Calculated properties

Calculations on InLaTe₂ [Amm2, #38] with DFT (LDA) yield a bulk modulus of 58 GPa.

Calculations on AsBrTe [P6₃mc, #186] with DFT (LDA) yield a bulk modulus of 33 GPa.

With PET-OMAD-S (machine-learned potential), we obtain for ClPbTeTl [R3m, #160] a bulk modulus of 28 GPa.

With PET-OMAD-S (machine-learned potential), we obtain for La2RhPtGa6 [Amm2] a bulk modulus of 89 GPa.

Calculations on Zn3InAlSeS5 [R3] with PET-OMat-S (machine-learned potential) yield a bulk modulus of 43 GPa.

Calculations on Be₂KLiSb₂ [P-3m1, #164] with DFT-PBEsol yield a bulk modulus of 38 GPa.

Calculations on B2 AlRu with PET-OMAD-S (machine-learned potential) yield a bulk modulus of 205 GPa. When it is measured, the bulk modulus is 208 GPa (polycrystal, experimental column of Table 8).

With DFT-HSE06, we obtain for NiPZn [P4/nmm, #129] a bulk modulus of 138 GPa.

With DFT-PBEsol, we obtain for AsO₆SrV [P312, #149] a bulk modulus of 112 GPa.

With PET-OMAD-S (machine-learned potential), we obtain for Al₄MoTi₃ [C2/m, #12] a bulk modulus of 127 GPa.

Calculations on SrPtAuZn [R3m] with MACE-MPA-0 (machine-learned potential) yield a bulk modulus of 62 GPa.

Calculations on TaNb3AsP3 [Pmm2] with PET-OMat-S (machine-learned potential) yield a bulk modulus of 184 GPa.

Calculations on Al₇Ni [C2/m, #12] with PET-OMat-S (machine-learned potential) yield a bulk modulus of 94 GPa.

Calculations on Ir₂Mo₅Nb [P-4m2, #115] with DFT-PBEsol yield a bulk modulus of 293 GPa.

With SevenNet-l3i5 (machine-learned potential), we obtain for Ge₄HfNb₂Ta₂Zr₃ [C2, #5] a bulk modulus of 147 GPa.

With DFT-r2SCAN, we obtain for Al₅V [P6₃22, #182] a bulk modulus of 118 GPa.

With BEEF-vdW, we obtain for Pb2NiF6 [P-3] a bulk modulus of 47 GPa.

With DFT-PBEsol, we obtain for AsBaCu [P-6m2, #187] a bulk modulus of 59 GPa.

With BEEF-vdW, we obtain for Na₂PRb [R-3m, #166] a bulk modulus of 14 GPa.

Calculations on YTiSb [P4/nmm] with DFT-PBEsol yield a bulk modulus of 94 GPa.

With PET-OMat-S (machine-learned potential), we obtain for BeCu₂GeSeTe₃ [P1, #1] a bulk modulus of 54 GPa.

With DFT-PBEsol, we obtain for Pb₇S₅Se₂ [R-3m, #166] a bulk modulus of 58 GPa.

With DFT-PBEsol, we obtain for LaBrI2 [P21/m] a bulk modulus of 27 GPa.

With PET-OMat-S (machine-learned potential), we obtain for Mg₅STe₄ [R3m, #160] a bulk modulus of 36 GPa.